DFT results

Within LDA, ZrZn$_{2}$Ge (space group I4/mmm) is found to have a mean atomic volume of 16 Å3/atom.
SnS$_{2}$ (space group Pna2$_{1}$) was studied in r²SCAN+D3(BJ)-ATM, where its mean atomic volume equals 27 Å3/atom.
Within LDA, CaCuO$_{2}$ (space group P4/mmm) ([110] axis strained uniaxially by +0.75%) is found to have a mean atomic volume of 11 Å3/atom.
Rb$_{2}$PdCl$_{2}$FBr (space group Amm2) was studied in PET-MAD-S 1.6+D3(BJ) (machine-learned potential), where its mean atomic volume equals 29 Å3/atom.
Within PBEsol, gamma-P$_{3}$N$_{5}$ (space group Imm2) is found to have a mean atomic volume of 9 Å3/atom. Measurements on it find a volume of 9.25 Å³/atom (diffraction).
Hf$_{5}$Ni (space group P4/mmm) was studied in PBEsol, where its mean atomic volume equals 19 Å3/atom.
Hf$_{5}$Zn (space group P4/mmm) was studied in HSEsol, where its mean atomic volume equals 21 Å3/atom.
Within r2SCAN, Mg2Pd2Al (space group Immm) (+1% uniaxial strain along [001]) is found to have a mean atomic volume of 17 Å3/atom.
Au (space group Fm-3m) was studied in optB86b-vdW, where its mean atomic volume equals 17 Å3/atom. In experiments on it, the volume is 16.88 Å³/atom (293 K, diffraction).
Within PBEsol, Cu$_{2}$CdSnTe$_{3}$S (space group Cm) is found to have a mean atomic volume of 27 Å3/atom.
Within MACE-MPA-0 (machine-learned potential), CoAuCu (space group P3m1) (+3% isotropic strain within the (11-20) plane) is found to have a mean atomic volume of 15 Å3/atom.
RbNaZn$_{2}$As$_{2}$ (space group P-3m1) was studied in r²SCANh, where its mean atomic volume equals 25 Å3/atom.
Within MACE-MPA-0 (machine-learned potential), SiGe (space group P-6m2) (-0.5% isotropic strain within the (0001) plane) is found to have a mean atomic volume of 22 Å3/atom.
Within r2SCAN, Y$_{2}$BiO$_{2}$ (space group I4/mmm) is found to have a mean atomic volume of 20 Å3/atom.
Within HSE12s, MnFeGa (space group I4mm) (remark: doubtful) is found to have a mean atomic volume of 15 Å3/atom.
PtMn (space group Pm-3m) was studied in HSE06 (remark: not the ground state), where its mean atomic volume equals 15 Å3/atom. When PtMn (P4/mmm) is measured, the volume is 13.79 Å³/atom (diffraction).